Compound; Symmetry; Case; Method; Remark; Volume [Å3/atom]; measured
cubic BaTiO3; Pm-3m; +1% biaxial strain in the (001) plane; PBEsol+U; -; 13.0; unstrained BaTiO3 (Pm-3m): volume 13.14 Å³/atom (298 K, diffraction)
AgFe6Pt; P4/mmm; -; PET-OMat-S (machine-learned potential); doubtful: it relaxed to a cell whose proportions differ from the given one's by over 8%; 13.2; -
ZnSiN2; P3m1; -0.5% uniaxial strain along [0001]; PET-OMAD-S (machine-learned potential); -; 10.4; -
ordered Hf0.25Zr0.5Ti0.25N; Imma; Imma order with 46% unlike pairs; DFT-PBE; -; 11.4; -